Simulation summary

Mg2RuH6 (Fm-3m), at 6 GPa by MS2 (remark: doubtful) → reciprocal of the direction-averaged inverse hole effective mass 7.487 mₑ
Al4 Cu1 Ru2 (I4/mmm) by GGA-PBEsol → theoretical energy band gap 0.00 eV
Ba2 Nb1 O6 Ru1 (P4/mmm), ordered, space group P4/mmm, 67% unlike pairs by GGA-PBEsol (remark: doubtful) → relative energy vs. Fm-3m ordering 15.67 meV per atom
C30H15IN9 (P1) by vdW-DF2 → mean atomic volume 12.5 A^3/atom; vs experiment: volume = 12.48 Å³/atom (293 K, diffraction)
Mn3 Pb1 (P63/mmc), under 2 GPa pressure by MS2 → magnetic moment 2.87 μB/atom
Fe1 Ga1 Y1 (P4/nmm), under biaxial strain of -2% in the (110) plane by GGA-PBEsol → spectral reflectance at 589 nm 51.95 %, n(589 nm) 2.574, optical extinction coefficient at a wavelength of 589 nm 2.942, n(193 nm) 1.479, optical extinction coefficient at a wavelength of 193 nm 1.885
Co2 Mo1 Ni1 Si5 (Cm), +1% [001] uniaxial strain by MACE-MPA-0 (machine-learned potential) → mean atomic volume 13.7 A^3/atom
Se6 Sn2 V1 (C2/m), +3% [010] uniaxial strain by r²SCAN+D3(BJ) (remark: doubtful: the k-mesh, or the interpolation on it, may be too coarse) → magnetic moment 0.13 μB/atom
Co1 Cu5 Pd3 Pt1 (Pmm2) by r²SCAN → N(E) within ~0.2 eV of EF 0.548 states/eV per atom, spin polarization ratio near the Fermi energy -19.67 %, largest local spin magnetic moment μ_spin 2.108 μ_B
HgGe2SnSe4 (Cmmm) by PET-OMat-S (machine-learned potential) → formation energy -0.20 eV atom⁻¹
C3 Ga2 Nb5 (R-3m) by MACE-MPA-0 (machine-learned potential) → lowest optical-branch frequency at the BZ center (negative for an imaginary mode) 69.61 cm^-1
Al7 Ti2 (Fmmm) by SevenNet-l3i5 (machine-learned potential) → mean atomic volume 16.2 A^3/atom
Ga1 Hf1 Ni1 (P-62m), under biaxial strain of -3% in the (0001) plane by MVS → theoretical energy band gap 0.00 eV
Pd2 Si1 (I4/mmm), +3.38% shear, axes [100] and [001] by LDA+SOC (remark: doubtful) → Fermi velocity averaged over the Fermi surface 7.584 10⁵ m/s
C3 N3 Nb5 W1 (P3m1), under biaxial strain of -2.25% in the (10-10) plane by GGA-PBEsol → mean atomic volume 10.5 A^3/atom
B2 Fe1 W1 (Pnma) by GGA-PBEsol → mean atomic volume 9.1 A^3/atom
Ag2 Co5 Ir1 (Amm2), -0.5% [001] uniaxial strain by HISS → N(E) within ~0.2 eV of EF 0.321 states/eV per atom, spin polarization ratio near the Fermi energy -40.50 %, largest local spin magnetic moment μ_spin 2.099 μ_B
CdMnSe2 (Cm), +0.8% biaxial strain in the (001) plane by DFT-LDA → CBM effective mass 0.12 mₑ
Ba2 La1 Nb1 O6 (C2/m), -3% [010] uniaxial strain by r²SCAN → mean atomic volume 16.0 A^3/atom; vs experiment: unstrained Ba2 La1 Nb1 O6 (C2/m): volume = 16.10 Å³/atom (diffraction)
Al1 K1 Se2 (I-42d), under 2 GPa pressure by HSE → mean atomic volume 27.0 A^3/atom
Pt2 Se8 Ti1 V1 (P2/m), keeping the ZrVPt2Se8 lattice by r²SCAN+rVV10 → average nearest-neighbor distance ⟨dNN⟩ 2.532 Å, Ti-site bond length averaged over the 6 nearest neighbours 2.574 Å
AlB2-type MnB2 (P6/mmm), +3.38% shear strain between [1-100] and [0001] by GGA-PBEsol (remark: doubtful: the result may have an error that comes from the set-up or the analysis) → largest local spin magnetic moment μ_spin 2.116 μ_B; vs experiment: unstrained MnB2 (P6/mmm): ordered moment = 2.6 μB (for Mn, 77 K)
Co1 Ni1 Si2 Ta2 (R-3m) by PET-OMat-S (machine-learned potential) (remark: without LO-TO splitting) → maximum zone-center phonon frequency (no LO-TO splitting) 336 cm^-1
Al1 Ga1 In2 Zr4 (Cmmm), under biaxial strain of +2% in the (001) plane by r²SCAN → distance from zirconium to the furthest atom in its first coordination sphere 3.147 Å, out-of-plane strain normal to (001) -1.159 %